Compound, Symmetry, Case, Method, Remark, Result, measured
Sc4SbTe2S2, C2/m, -, DFT (PBEsol), -, formation energy -1.5 eV per atom, -
HgTl, -, "(110) film, about 11 Å thick, with Li for the outermost Hg", PBEsol+D3(BJ), doubtful, density of states within about 0.2 eV of the Fermi level 0.412 states/eV per atom, -
Co₂ZnSn₄, R3̄m, "(101̄1) face, 3.6-Å-thick slab", r2SCAN meta-GGA, doubtful, density of states within about 0.2 eV of the Fermi level 0.773 states/eV per atom, -
CsRb₂YI₆, R3, "Te replacing I (TeI) (site 1 of 2), substitution level 1/18", HSE06 hybrid DFT, -, computed widest gap near the Fermi level 2.319 eV; computed gap between filled and empty levels 1.443 eV; net spin moment of the cell 1 μB; largest spin moment on one atom 0.607 μB, -
HgGaTeI, P3m1, "nanosheet, 2-layer slab", HSE06+D3, -, cleavage energy 0.2 J/m², -
WRuO4, Cmmm, "(010) surface, 10.3 Å film", SevenNet-l3i5 (machine-learned potential), -, surface energy 0.8 J/m², -
Sn₄Ge₄Se₇S₅, P1, -, r²SCAN+rVV10, -, volume 27 Å³ per atom, -
FeNi₂, P6̄2m, "(101̄0) face, 17.6-Å-thick slab", r2SCAN meta-GGA, -, work function 4.8 eV, -
RaPtBr3Cl3, Cm, -, HSE06 hybrid DFT, -, energy of mixing from RaPtCl6 and RaPtBr6 in the R-3m structure 3.786 meV/atom, -
ScTaN₂, P6₃/mmc, "(112̄0) face, 6.1-Å-thick slab", DFT (PBEsol), -, ionization energy 3.5 eV, -
Sn₄SSe₇, Cm, -, DFT-LDA, -, computed smallest direct gap 0.687 eV, -
ZrSe₂, Pca2₁, "(100) face, 13.3-Å-thick slab", DFT (PBEsol), -, ionization energy 4.1 eV, "ZrSe2 (P-3m1): ionisation energy 6.12 eV (single crystal, (001) face, photoemission)"
TiNi₂Ga, P4/mmm, "(110) face, 8.5-Å-thick slab", r2SCAN meta-GGA, -, surface energy 1.3 J/m², -
Y6Zn5Al, Cmmm, "(010) surface, 22.5 Å film", optPBE-vdW, doubtful: it includes the strain energy of another functional's geometry, surface energy 1.1 J/m², -
B20 NiSi, P2₁3, "Be replacing Ni (BeNi), substitution level 1/16", r2SCAN meta-GGA, -, lattice constant a 4.471 Å; mean distance from the doped site to its 7 nearest neighbours 2.410 Å; change in volume per atom 0.423 %, -
Ru₂CoNi₃Al₆, P4mm, "neutral Al on the Ni site (AlNi) (next to 8 Al, 5 Ni and 1 Ru), supercell size: 48 atoms, reference: pure elements", BEEF-vdW, doubtful: it includes the strain energy of another functional's geometry, formation energy 1.8 eV, -